Calculated properties

Task: estimate the PBEsol result for MnNi12Sb3 (space group P4/mmm).
Answer: cell volume per atom 12 Å3/atom

Q: What does r2SCAN give for LuFe4Ge2 (space group Pnnm)?
A: The cell volume per atom is 15 Å3/atom.

Q: What does r2SCAN give for YCu2Al5 (space group Immm)?
A: The cell volume per atom is 17 Å3/atom.

Task: estimate the r2SCAN result for NiAs-type TiSb.
Answer: cell volume per atom 22 Å3/atom
Measurements on TiSb (P63/mmc) find a volume of 22.91 Å³/atom (diffraction).

Task: estimate the r2SCAN result for Ba2MgAsP (space group Cmc2_1).
Answer: cell volume per atom 32 Å3/atom

Task: estimate the r2SCAN result for Ca3AsBr3 (space group Pm-3m).
Answer: cell volume per atom 30 Å3/atom

Q: What does r2SCAN give for tetragonal NaNbO3 (space group P4/mbm)?
A: The cell volume per atom is 12 Å3/atom.
In experiments on NaNbO3 (Pbcm), the volume is 11.88 Å³/atom (diffraction).

Q: What does r²SCAN+rVV10 give for In4Bi3Sb (space group P-43m)?
A: The cell volume per atom is 37 Å3/atom.

Q: What does r2SCAN give for Ti3ZnN (space group Cmcm)?
A: The cell volume per atom is 14 Å3/atom.

Task: estimate the r2SCAN result for CaFeAl4 (space group Pmma).
Answer: cell volume per atom 18 Å3/atom

Q: What does r2SCAN give for Ba2TiS4 (space group Pnma)?
A: The cell volume per atom is 28 Å3/atom.
Experimentally, it has a volume of 27.27 Å³/atom (diffraction).

Q: What does r²SCAN+rVV10 give for LiSr2ReN4 (space group P21/m)?
A: The cell volume per atom is 15 Å3/atom.

Task: estimate the r2SCAN result for V3C2 (space group Cmcm).
Answer: cell volume per atom 10 Å3/atom

Q: What does r²SCAN+rVV10 give for B2 ThTe?
A: The cell volume per atom is 28 Å3/atom.
Experiment gives ThTe (Pm-3m) a volume of 27.96 Å³/atom (diffraction).

Q: What does r2SCAN give for D03 Fe3Ga?
A: The cell volume per atom is 12 Å3/atom.
Measurements on Fe3Ga (Pm-3m) find a volume of 12.45 Å³/atom (diffraction).

Task: estimate the r²SCAN+rVV10 result for zinc-blende CdSe.
Answer: cell volume per atom 28 Å3/atom
Experiment gives CdSe (P63mc) a volume of 28.05 Å³/atom (diffraction).

Q: What does r2SCAN give for ZnCr2O4 (space group Fd-3m)?
A: The cell volume per atom is 10 Å3/atom.
In experiments on it, the volume is 10.32 Å³/atom (298 K, diffraction).

Task: estimate the r2SCAN result for NbSn2 (space group Fddd).
Answer: cell volume per atom 23 Å3/atom
Experiment gives it a volume of 22.19 Å³/atom (diffraction).

Task: estimate the r2SCAN result for Y4CoSe3 (space group P2/c).
Answer: cell volume per atom 24 Å3/atom

Task: estimate the r2SCAN result for FeSbTe (space group P2_1/c).
Answer: cell volume per atom 20 Å3/atom

Task: estimate the r2SCAN result for La2ZrO5 (space group Pnma).
Answer: cell volume per atom 16 Å3/atom

Task: estimate the r2SCAN result for Tm10In3Bi3 (space group P-62m).
Answer: cell volume per atom 28 Å3/atom

Task: estimate the r²SCAN+rVV10 result for Cu3SiTe4 (space group I-42m).
Answer: cell volume per atom 25 Å3/atom

Q: What does r²SCAN+rVV10 give for Ti3AlC2 (space group P63/mmc)?
A: The cell volume per atom is 13 Å3/atom.